- half-Heusler YPdSb, (001) biaxial strain, ε∥ = -3.6%, ε⊥ = 0: optB86b-vdW computed min. direct gap 1.161 eV
- cubic distrontium silicide (Fm-3m), -0.8% isotropic strain within the (001) plane: HSE computed min. direct gap 0.720 eV
- ZnGa6SnN8 (P-42m), fixed ZnAl6SnN8 cell: HISS computed min. direct gap 3.235 eV
- Mg3PBr3 (Pm), fixed Mg3PCl3 cell: vdW-DF2 computed min. direct gap 1.824 eV
- CaAl2C2 (P-3m1), (0001) biaxial strain, ε∥ = -3.6%, ε⊥ = 0: PBE0 computed min. direct gap 3.549 eV
- ZnHfN2 (I-42d), +2.4% isotropic strain within the (001) plane: GGA-PBEsol computed min. direct gap 2.697 eV
- InNbO4 (indium niobate) (Pnc2): DD-PBE0 computed min. direct gap 5.306 eV
- HfZr4S3Se7 (P3m1): r2SCAN+D3(BJ) computed min. direct gap 1.195 eV
- CdHg3S2Te2 (Amm2): TASK computed min. direct gap 0.326 eV
- CsKSb2SSe3 (P1), -1.5% isotropic strain within the (001) plane: HSE computed min. direct gap 2.350 eV
- MgSnN2 (magnesium tin nitride) (I-42d), +1% axial strain in the [100] direction: DSH computed min. direct gap 2.426 eV; vs observed: unstrained MgSnN2 (alloy, Fm-3m): band gap = 2.3 eV
- Ca2In4SO7 (R3m): GW (G0W0@r2SCAN) computed min. direct gap 3.021 eV